{"compound": "monoclinic ordered Ta₁.₅Nb₀.₅O₅", "space_group": "Cm, no. 8", "system": "at p = 4 GPa", "method": "vdW-DF", "mean atomic volume [Å³ per atom]": 14.1}
{"compound": "cubic Gd₃SnN", "space_group": "Pm3̄m, no. 221", "method": "PBEsol", "mean atomic volume [Å³ per atom]": 22.0}
{"compound": "monoclinic Cu₂ZrTe₃", "space_group": "P2₁/m, no. 11", "method": "r²SCAN+D3(BJ)", "mean atomic volume [Å³ per atom]": 25.7}
{"compound": "tetragonal diplatinum silicide", "space_group": "I4/mmm, no. 139", "system": "biaxial ε∥ = +1.2%, (100) plane", "method": "PBEsol", "mean atomic volume [Å³ per atom]": 15.5, "measured": "unstrained Pt2Si (I4/mmm): volume 15.49 Å³/atom (diffraction)"}
{"compound": "cubic BeHg₃S₄", "space_group": "P4̄3m, no. 215", "method": "PET-MAD-S 1.6 (machine-learned potential)", "mean atomic volume [Å³ per atom]": 22.5}
{"compound": "PdSnF6", "space_group": "R-3m", "method": "N12", "mean atomic volume [Å³ per atom]": 12.9}
{"compound": "Gd2S3-type yttria", "space_group": "Pnma, no. 62", "system": "at p = 5 GPa", "method": "PBEsol", "mean atomic volume [Å³ per atom]": 12.2, "measured": "Y2O3 (Ia-3) at ambient pressure: volume 14.81 Å³/atom (diffraction)"}
{"compound": "tetragonal InAsS₄", "space_group": "I4̄, no. 82", "method": "PET-OMat-S (machine-learned potential)", "mean atomic volume [Å³ per atom]": 28.1}
{"compound": "CrB-type niobium monoboride", "space_group": "Cmcm, no. 63", "system": "-2% [100] uniaxial strain", "method": "PET-OMAD-S (machine-learned potential)", "mean atomic volume [Å³ per atom]": 11.1, "measured": "unstrained NbB (Cmcm): volume 11.39 Å³/atom (diffraction)"}
{"compound": "orthorhombic BaSr₂Li₄", "space_group": "Immm, no. 71", "method": "HISS", "remark": "doubtful: it relaxed to a cell whose proportions differ from the given one's by over 8%", "mean atomic volume [Å³ per atom]": 40.3}
{"compound": "trigonal cesium hexafluororhenate(IV)", "space_group": "P3̄m1, no. 164", "system": "biaxial ε∥ = -0.75%, (0001) plane", "method": "CHGNet 0.3.0 (machine-learned potential)", "mean atomic volume [Å³ per atom]": 20.1}
{"compound": "Ruddlesden-Popper Ba2ZrO4", "space_group": "I4/mmm", "method": "HSE06", "mean atomic volume [Å³ per atom]": 16.8, "measured": "volume 17.16 Å³/atom (diffraction)"}
{"compound": "tetragonal bilayer strontium ruthenate", "space_group": "I4/mmm, no. 139", "method": "MACE-MPA-0 (machine-learned potential)", "mean atomic volume [Å³ per atom]": 13.5, "measured": "volume 12.96 Å³/atom (diffraction)"}
{"compound": "trigonal ordered Ga₀.₆₂₅Al₀.₃₇₅Te₀.₁₂₅Se₀.₈₇₅", "space_group": "P3m1, no. 156", "system": "biaxial ε∥ = -1.5%, (0001) plane", "method": "HSE06+D3", "mean atomic volume [Å³ per atom]": 25.3}
{"compound": "tetragonal Ta₂W₂Ru", "space_group": "I4/mmm, no. 139", "method": "HSE06", "mean atomic volume [Å³ per atom]": 16.1}
{"compound": "tetragonal lanthanum arsenate", "space_group": "I4₁/a, no. 88", "method": "HSE06", "mean atomic volume [Å³ per atom]": 13.3}
{"compound": "CrAu6In", "space_group": "P4/mmm", "system": "no spin", "method": "r2SCAN", "mean atomic volume [Å³ per atom]": 17.5}
{"compound": "orthorhombic Ca₃SiO", "space_group": "Imma, no. 74", "system": "-1% [100] uniaxial strain", "method": "PBEsol", "mean atomic volume [Å³ per atom]": 20.2, "measured": "unstrained Ca3SiO (Pnma): volume 20.98 Å³/atom (diffraction)"}
{"compound": "orthorhombic MoCu₃", "space_group": "Pmmm, no. 47", "method": "r2SCAN", "mean atomic volume [Å³ per atom]": 12.7}
{"compound": "PtSeO4", "space_group": "Cmcm", "system": "at 7.5 GPa", "method": "r2SCAN", "mean atomic volume [Å³ per atom]": 11.2}
{"compound": "orthorhombic Pb₂MgSnS₄", "space_group": "Pmm2, no. 25", "method": "r2SCAN", "mean atomic volume [Å³ per atom]": 23.9}
{"compound": "monoclinic Ca₄GeTe₂S₃", "space_group": "C2, no. 5", "system": "-2.4% [100] uniaxial strain", "method": "SevenNet-l3i5 (machine-learned potential)", "mean atomic volume [Å³ per atom]": 26.8}
{"compound": "trigonal Ca₃Sc₃Ge₂TaO₁₄", "space_group": "P321, no. 150", "method": "HSE06", "mean atomic volume [Å³ per atom]": 13.5}
{"compound": "rhombohedral LiScHf₂O₆", "space_group": "R3, no. 146", "method": "N12-SX", "mean atomic volume [Å³ per atom]": 11.8}
{"compound": "Ti2CuAl2", "space_group": "R3m", "system": "+1% uniaxial strain along [0001]", "method": "EAM (force field)", "mean atomic volume [Å³ per atom]": 16.5}
{"compound": "HfO3", "space_group": "Cmcm", "method": "r²SCAN+D3(BJ)", "mean atomic volume [Å³ per atom]": 11.5}
{"compound": "tetragonal KAlSe₂", "space_group": "I4/mcm, no. 140", "system": "biaxial ε∥ = +1.2%, (001) plane", "method": "MACE-MPA-0 (machine-learned potential)", "mean atomic volume [Å³ per atom]": 27.7}
{"compound": "tetragonal Sr₂Au₃AlGa₄", "space_group": "P4̄m2, no. 115", "method": "r2SCAN", "mean atomic volume [Å³ per atom]": 21.1}
{"compound": "Ti4Se6TeS", "space_group": "P1", "method": "HSE06+D3(BJ)", "mean atomic volume [Å³ per atom]": 20.6}
{"compound": "trigonal Ni₂Co₄Al₃", "space_group": "P3̄m1, no. 164", "method": "PBEsol", "mean atomic volume [Å³ per atom]": 11.2}
{"compound": "tetragonal MnNi₆Sn", "space_group": "P4/mmm, no. 123", "method": "PBEsol", "mean atomic volume [Å³ per atom]": 11.6}
{"compound": "VBiO3", "space_group": "Pm-3m", "method": "LDA", "remark": "not the ground state; doubtful", "mean atomic volume [Å³ per atom]": 11.2}